Calculated properties

RbUO3 (space group Pm-3m) by Hartree-Fock => largest spin moment on one atom 0.908 μB; vs measured: ordered moment = 0.2 μB (for U, roughly, at a low temperature, by neutron diffraction, on a powder)
Zn₄CaGe₃ (space group P4/mmm, No. 123), neutral Ca-site vacancy, 32-atom cell, from the pure elements by HSE06 (remark: doubtful: it includes the strain energy of another functional's geometry) => defect formation energy 2.1 eV
(110)-oriented Sr₂OTe surface (space group Cmcm, No. 63), 16.2 Å film by r2SCAN+D3(BJ)-ATM => ionization energy 4.5 eV
InV₃C₂ (space group P6₃/mmc, No. 194), neutral In-site vacancy, 48-atom cell by PBEsol => density of states within about 0.4 eV of the Fermi level 0.636 states/eV per atom